First-principles data

Compound	Symmetry	Case	Functional	Bulk modulus [GPa]	observed
Mg4SSeTe2	Pm, no. 6	-	PET-OMat-S+D3(BJ) (machine-learned potential)	43	-
fluorite-type AuAl2	-	-	DFT-PBEsol	116	-
YZnGaO4	R3m, no. 160	-	DFT-PBE	146	-
Al5P4Sb	Imm2, no. 44	-	PET-MAD-S 1.6 (machine-learned potential)	72	-
cubic SrSnO3	-	-	DFT (r2SCAN)	171	-
NaKNb2O6	R3, no. 146	-	SevenNet-l3i5 (machine-learned potential)	106	NaKNb2O6 (alloy, Amm2): bulk modulus 120.3 GPa (98% dense, resonant ultrasound spectroscopy)
alpha-PbO2-type SnO2	-	-	MACE-MPA-0 (machine-learned potential)	176	bulk modulus 199 GPa (powder, X-ray diffraction in a diamond anvil cell)
MnNiSeTe	P3m1, no. 156	-	PET-OMat-S (machine-learned potential)	78	-
wurtzite BP	P63mc	-	CHGNet 0.3.0 (machine-learned potential)	152	BP (cubic, F-43m): bulk modulus 165 GPa
tetragonal PbTiO3	-	-	DFT (LDA)	107	bulk modulus 85.7 GPa (tetragonal perovskite, X-ray diffraction)
TiN	Fm-3m	on the lattice of ZrN	DFT-PBEsol	88	unstrained TiN (rock-salt, Fm-3m): bulk modulus 318 GPa
MnCuB8	C2/m, no. 12	-	PET-OMat-S (machine-learned potential)	217	-
TaO2	Pa-3, no. 205	-	DFT (LDA)	304	-
Co	Fm-3m	-	DFT-PBEsol	242	bulk modulus 182 GPa (300 K)
SnSi5C6	P3m1, no. 156	-	PET-OMat-S (machine-learned potential)	183	-
rock-salt GeS	Fm-3m	-	SCAN	71	GeS (alpha-SnS type, Pnma): bulk modulus 40.7 GPa
Pb6S5Se	P2/m, no. 10	-	SevenNet-0 (machine-learned potential)	48	-
Sn5Ge7	C2	-	MACE-MPA-0 (machine-learned potential)	39	-
Zr2NbCN2	I4mm, no. 107	-	PET-OMat-S (machine-learned potential)	245	-
Zr2NbGe6	C222	-	PET-OMat-S (machine-learned potential)	119	-
face-centered cubic Au	-	-	optB88-vdW	147	bulk modulus 173.5 GPa (fcc, 298 K)
NbCrN2	P4/mmm, no. 123	-	MACE-MPA-0 (machine-learned potential)	227	-
Sc3AlO6	R3, no. 146	-	MACE-MPA-0 (machine-learned potential)	178	-
CaSrNb2O6	P4/mmm, no. 123	-	MACE-MPA-0 (machine-learned potential)	181	-
Mg3ZnF8	Pmmm, no. 47	-	DFT-PBEsol	104	-
TiO2	P4_2/mnm, no. 136	on the lattice of ZrO2	DFT-PBEsol	50	unstrained TiO2 (phase not stated): bulk modulus 214 GPa
YB2	P6/mmm, no. 191	on the lattice of ScB2	DFT (r2SCAN)	300	-
LiSr3SbO6	R-3c, no. 167	-	r²SCAN+D3(BJ)	102	-
Hf2Si2SO7	Cm	-	MACE-MPA-0 (machine-learned potential)	112	-
Si3Ge2Sn	P3m1, no. 156	-	GFN1-xTB (tight binding)	68	-
Cu2ScAlO4	P2/m, no. 10	-	SevenNet-l3i5+D3(BJ) (machine-learned potential)	159	-
L12 Pt3Zn	-	-	PW91	210	-